CaZn2Al2 (I4/mmm), neutral Ca vacancy, 25-atom cell, from the pure elements | DFT-HSE06 (remark: doubtful: it includes the strain energy of another functional's geometry) | E_f 3.2 eV
CaMg3O4 (#65), sodium replacing calcium (Na_Ca), substitution level 1/6 | DFT-HSE06 | calculated widest band gap in the vicinity of the Fermi level 5.853 eV | calculated gap between the highest occupied and lowest unoccupied levels 0.000 eV
Zr2S3 (R-3), neutral Zr vacancy (site 1 of 3), 40-atom cell, Zr-rich | DFT-PBEsol | E_f 2.7 eV
Cd6HgS4Se3 (#160), indium replacing cadmium (In_Cd) (site 4 of 6), substitution level 1/18 | DFT-r2SCAN | ΔE_sub 0.8 eV
Ti6Al2O (#225), neutral aluminum vacancy (V_Al), 36-atom cell, chemical potentials of the pure elements | DFT-r2SCAN | E_f 4.2 eV
Y6In3O2 (#139), (101) surface, 13.7 Å slab | DFT-r2SCAN | average nearest-neighbor distance 2.554 angstrom | film thickness (nucleus to nucleus) 12.78 angstrom | smallest interatomic separation 2.244 angstrom
CoAgCu (#12), (110) surface, 10.1 Å slab | vdW-DF2 | work function Φ 4.5 eV
Ca2CuF8 (#12), (100) surface, 8.9 Å slab | PBEsol+D3(BJ) | conduction band minimum below the vacuum level 6.6 eV
Ta2NbMoCo12 (#5), neutral cobalt vacancy (V_Co) (site 3 of 6), 32-atom cell, chemical potentials of the pure elements | MACE-MPA-0 (machine-learned potential) | E_f 1.7 eV
LaInF6 (#225), neutral lanthanum antisite on the indium site (La_In), 32-atom cell, chemical potentials of the pure elements | DFT-HSE06 (remark: doubtful: it includes the strain energy of another functional's geometry) | E_f -5.1 eV
bcc Mo | DFT (LDA) | near-Fermi-level density of states (DOS, window half-width ≈ 0.4 eV) 0.682 states/eV per atom | G_Hill 127.0 GPa | modulus of elasticity (Hill average) 332.5 GPa | C11 505.8 GPa | C12 182.4 GPa | C44 108.0 GPa; vs lab value: shear modulus 122 GPa (298 K), Young's modulus 330 GPa (bcc), C11 460 GPa (single crystal, 293 K, ultrasonic), C12 173 GPa (bcc), C44 110 GPa (single crystal, 293 K, ultrasonic)
Nb3Mo4 (#148) | rMS-RPBEl | near-Fermi-level density of states (DOS, window half-width ≈ 0.4 eV) 0.618 states/eV per atom
TaWMoP3 (#187) | optB88-vdW | near-Fermi-level density of states (DOS, window half-width ≈ 0.4 eV) 0.434 states/eV per atom
Mg2IrAl3 (P63/mmc), (10-10) surface, 4.5 Å film | DFT-r2SCAN | work function Φ 3.9 eV
SrAg5 (#216), neutral silver vacancy (V_Ag) (16-fold site), silver-rich, 24 atoms/cell | N12 (remark: doubtful: it includes the strain energy of another functional's geometry) | E_f 0.9 eV
Pb3Sn2SeTe4 (#44), (100) surface, 8.9 Å slab | TM (remark: doubtful: it includes the strain energy of another functional's geometry) | E_surf 0.3 J/m^2
CaMnNiP2 (I-4m2), (100) surface, 3.8 Å film | DFT-PBEsol | near-Fermi-level density of states (DOS, window half-width ≈ 0.2 eV) 0.536 states/eV per atom | spin polarisation of the electronic states near the Fermi level -23.20 % | maximum atom-resolved spin moment 2.811 μB
C3N (#65), neutral carbon vacancy (V_C) (site 1 of 2), calculated in a cell of 32 atoms | r2SCAN+D3(BJ) | net spin magnetization integrated over the cell 2 μB
Mn2Ge (#189), (10-10) surface, 11.1 Å slab | DFT-PBEsol | calculated E_gap 0.0 eV
ZnIn2Se4, Li substituting for Zn in a sheet, 1 in 4 | r2SCAN+D3(BJ) (remark: doubtful) | work function Φ 6.8 eV
LaAg8Te6 (#148) | HISS | near-Fermi-level density of states (DOS, window half-width ≈ 0.4 eV) 0.308 states/eV per atom
CuZn2Al (#139) | DFT-PBEsol | cell volume per atom 14 Å³ per atom
ScFeAl5 (#123), neutral scandium antisite on the aluminum site (Sc_Al) (12-fold site), calculated in a cell of 28 atoms | DFT-r2SCAN (remark: doubtful: the average over energy may be far from the value at the Fermi level itself, and can even change the other way) | near-Fermi-level density of states (DOS, window half-width ≈ 0.4 eV) 0.457 states/eV per atom
HfTiSe4 (#74), (110) surface, 7.7 Å slab | DFT-HSE06 | valence band maximum below the vacuum level 5.9 eV
O1-NiO2 (P-3m1) | rev-vdW-DF2 | calculated E_gap 0.7 eV
Zr2Sn (P63/mmc), Hf substituting for Zr (11-fold site), 1 in 24 | DFT-PBEsol | near-Fermi-level density of states (DOS, window half-width ≈ 0.4 eV) 0.645 states/eV per atom
CaAlAsO (P63mc), (11-20) surface, 5.8 Å film | DFT (LDA) | valence band maximum below the vacuum level 4.7 eV
CsCeS2 (#166) | DFT-PBEsol | lattice parameter a 4.180 angstrom | unit cell dimension c 23.81 angstrom | volumetric mass density 4.662 g/cm3 | average nearest-neighbor distance 2.990 angstrom | smallest interatomic separation 2.831 angstrom; vs lab value: a = 4.262, c = 23.99 Å (α-NaFeO2 type, X-ray diffraction)
PdCu4Sb (#216), neutral palladium antisite on the antimony site (Pd_Sb), calculated in a cell of 24 atoms | EV93 | near-Fermi-level density of states (DOS, window half-width ≈ 0.4 eV) 0.414 states/eV per atom
Y2Pd2Al (#127) | r2SCAN+SOC | near-Fermi-level density of states (DOS, window half-width ≈ 0.4 eV) 0.598 states/eV per atom
beta-CuCNS (R3m), Nb substituting for Cu, 1 in 8 | DFT-HSE06 | calculated widest band gap in the vicinity of the Fermi level 1.488 eV | calculated gap between the highest occupied and lowest unoccupied levels 1.313 eV; vs lab value: undoped CuCNS (beta, hexagonal (rhombohedral), R3m): band gap 3.6 eV (powder, UV-visible absorption)
Cu2InGaO4 (#44) | DFT-PBEsol | calculated widest band gap in the vicinity of the Fermi level 0.509 eV | calculated gap between the highest occupied and lowest unoccupied levels 0.509 eV